Computed values

Formula  Space group  System  lab value  Method  Remark  Atomic volume [Å³/atom]
monoclinic InSe  -  -  -  PBE+D3  doubtful: it relaxed to a cell whose proportions differ from the given one's by over 8%  28.0
BaSrRu₂O₆  Amm2  under uniaxial strain of +0.8% in the [100] direction  -  PBEsol  -  12.5
CdZn₂O₃  Cm  +1.2% equibiaxial strain in (001)  -  PET-OMat-S (machine-learned potential)  -  14.0
ordered Ga₀.₅Al₀.₅P  P3m1  -2.4% equibiaxial strain in (112̄0)  -  GFN1-xTB (tight binding)  -  21.2
PbZrO₃  P4mm  -  PbZrO3 (Pbam): volume 14.27 Å³/atom (100 K, diffraction)  LDA  -  14.1
Zr₄NbN₅  Immm  -  -  PBEsol  -  11.5
GePbCSn  R3m  -  -  PBE  -  23.4
ZrS₂  Pca2₁  under uniaxial strain of -0.75% in the [100] direction  -  GFN1-xTB (tight binding)  -  20.3
FePd₆In  P4/mmm  -  -  PET-OMat-S (machine-learned potential)  -  15.5
TaVO₅  Cm  -  TaVO5 (Pnma): volume 16.19 Å³/atom (diffraction)  MACE-MPA-0+D3(BJ) (machine-learned potential)  -  13.2
NbCoAl  Amm2  -0.5% uniaxial strain along [010]  -  PBEsol  -  13.6
RuNi2Si6  P-3m1  -  -  PET-OMat-S (machine-learned potential)  -  14.0
ordered Ga₀.₇₅Al₀.₂₅P  Amm2  -1% equibiaxial strain in (001)  -  PET-OMAD-S (machine-learned potential)  -  20.0
In2PAs  Pmn21  -  -  GFN1-xTB (tight binding)  -  27.3
Co₃Cu₃Sn₂  Pmm2  under uniaxial strain of -1.5% in the [010] direction  -  PBEsol  -  12.8
RuCuAl4  P4/mmm  +0.75% biaxial strain in the (110) plane  -  PET-OMAD-S (machine-learned potential)  -  16.4
CsSrCl₃  Cm  under uniaxial strain of -0.75% in the [100] direction  -  PET-OMAD-S+D3(BJ) (machine-learned potential)  doubtful  33.9
TiSi  Cmmm  -  -  revPBE  -  14.8
LuNbO4  P-4m2  -  -  PBEsol  -  11.1
PbSnO₃  Amm2  +0.75% equibiaxial strain in (010)  unstrained PbSnO3 (Fd-3m): volume 15.39 Å³/atom (diffraction)  PBE  -  14.4
BaSrGe2O6  P4/mmm  -  -  r²SCAN  -  11.5
Zr₄CN₃  R3̄m  -2.4% equibiaxial strain in (0001)  -  PET-OMat-S (machine-learned potential)  -  12.0
Ge3Sb2Se3Te3  C2/m  +2.4% biaxial strain in the (001) plane  -  MACE-MPA-0 (machine-learned potential)  -  28.6
Ru₃Ir  Pmm2  +3% equibiaxial strain in (001)  -  PBE  -  14.5